## Ba4Ga4Al3Si (I-42m)
MACE-MPA-0 (machine-learned potential) results
bulk modulus K: 28 GPa

## GaAlTe2 (Pnma)
PET-OMat-S (machine-learned potential) results
bulk modulus K: 17 GPa

## Ti2AgAl3 (Cmmm)
DFT (PBEsol) results
bulk modulus K: 119 GPa

## LaRb3Cl6 (R-3, #148)
HISS results
bulk modulus K: 14 GPa

## Cu2SbAsS8 (C2, #5)
HSE06+D3(BJ) results
bulk modulus K: 21 GPa

## MgZnSb2O7 (C2)
DFT (PBEsol) results
bulk modulus K: 76 GPa

## BaBi (P-6m2)
DFT (PBEsol) results
bulk modulus K: 28 GPa

## Mg2K2SbP (P4mm, #99), (1+1) SL
DFT (PBEsol) results
bulk modulus K: 27 GPa

## Al2Co (P4/mmm)
DFT (PBEsol) results
bulk modulus K: 132 GPa

## La4Se3O (Pm-3m, #221)
DFT (LDA) results
bulk modulus K: 90 GPa

## Sc6BCSn2 (Fm-3m, #225)
DFT (LDA) results
bulk modulus K: 106 GPa

## Al2CuV (P4/mmm, #123)
DFT (PBEsol) results
bulk modulus K: 145 GPa

## AuCuPt2 (I4/mmm, #139)
DFT (PBEsol) results
bulk modulus K: 225 GPa

## Ca2AuAg (P4/mmm)
PET-OMAD-S (machine-learned potential) results
bulk modulus K: 48 GPa

## anticotunnite dimagnesium germanide
PET-OMAD-S (machine-learned potential) results
bulk modulus K: 51 GPa
experimental value: Mg2Ge (Fm-3m): bulk modulus = 54.6 GPa (single crystal, from measured single-crystal elastic constants)

## Co2TaP2 (P-3m1, #164)
DFT (PBEsol) results
bulk modulus K: 231 GPa

## Hf3ScC2S2 (P3m1, #156)
SevenNet-0 (machine-learned potential) results
bulk modulus K: 160 GPa

## CdCaSr (P4/nmm, #129)
HSEsol results
bulk modulus K: 22 GPa

## ZrHfCS (R3m, #160)
SevenNet-0 (machine-learned potential) results
bulk modulus K: 162 GPa

## MoSc2N4 (Fddd, #70)
DFT (PBEsol) results
bulk modulus K: 152 GPa

## Mg3NBi (Pm-3m)
DFT (LDA) results
bulk modulus K: 84 GPa

## Mg2RuAl (P63/mmc)
MACE-MPA-0 (machine-learned potential) results
bulk modulus K: 85 GPa

## CdRbAsBr3Cl3 (P1, #1)
PET-OMAD-S (machine-learned potential) results
bulk modulus K: 14 GPa

## In2Cu2Zn2TiZr (P-4m2, #115)
DFT (PBEsol) results
bulk modulus K: 118 GPa

## Zn3Hg2S5 (R3m, #160)
DFT (LDA) results
bulk modulus K: 75 GPa

## MoWTaHf (Pm, #6)
DFT (PBEsol) results
bulk modulus K: 211 GPa

## HgCd3Se2Te2 (P3m1, #156)
Stillinger-Weber (force field) results
bulk modulus K: 47 GPa

## Cu2AgFrSe2 (C2/m, #12)
DFT (PBEsol) results
bulk modulus K: 17 GPa

## chalcopyrite CuGaSe2 (I-42d)
DFT (PBEsol) results
bulk modulus K: 71 GPa
experimental value: bulk modulus = 71 GPa (chalcopyrite)

## Pb5SSe4 (I4/mmm)
MACE-MPA-0 (machine-learned potential) results
bulk modulus K: 44 GPa

## Ti6Zr3CN2 (C2/m, #12)
PET-MAD-S 1.6 (machine-learned potential) results
bulk modulus K: 131 GPa

## Ta4NbN5 (P-6m2)
DFT (PBEsol) results
bulk modulus K: 359 GPa